InGaS2 (R3m), sheet, 1 layer by PBE+D4 (remark: doubtful) => E_vac − E_CBM 4.51 eV
CdGeN2(11-20) surface (R3m, No. 160), 5.0 Å thick film by PBE => specific surface energy 0.75 J m-2
tetrataenite (FeNi), (110) facet, 8.9 Å thick film by LDA (remark: doubtful) => degree of spin polarisation around E_F -52.04 %
iron nickel boride (Fe3NiB2) (Fmm2, No. 42), (110) facet, 5.4 Å thick film by PBEsol => magnetic moment per atom 1.11 Bohr magnetons per atom
chalcopyrite SnBeAs2(110) surface (I-42d, No. 122), 7.9 Å thick film by r2SCAN => E_vac − E_CBM 4.48 eV
lithium platinum antimonide (Li2PtSb) (F-43m, No. 216), (110) facet, 9.0 Å thick film by r2SCAN => DOS near E_F (about ±0.2 eV) 0.272 states/eV per atom
PbSnS2 (R-3m), neutral S interstitial, 28-atom cell by PBE => largest displacement magnitude among host-lattice atoms 0.954 Å
Sn, (001) film, approximately 9 Å thick, with As on the outermost Sn sites by PBEsol => computed energy gap 0.00 eV
hafnium zirconium hydride (HfZrH4) (Imma, No. 74), Ti incorporated on the Zr sublattice (site 2 of 2), 1 out of 4 by r2SCAN+rVV10 => ΔE_sub 0.42 eV
magnesium iridium nickel boride (Mg2Ir5NiB2) (P4/mbm, No. 127) by PBEsol => unit-cell edge length a 9.289 Å, c 2.894 Å, density 14.50 g cm⁻³, average nearest-neighbor distance 2.276 Å, mean separation ⟨d⟩ between nickel and its 8 closest neighbors 2.532 Å
rutile MnF2 by AM05 => maximum site-projected spin moment 4.121 μ_B [expt.: ordered moment = 5.12 μB (for Mn, neutron powder diffraction)]
CdCl2 (Pnnm) by WC => computed energy gap 2.49 eV [expt.: CdCl2 (phase not stated): band gap = 6.7 eV (35 K, approximate, onset of interband transition above exciton peak, reflectance)]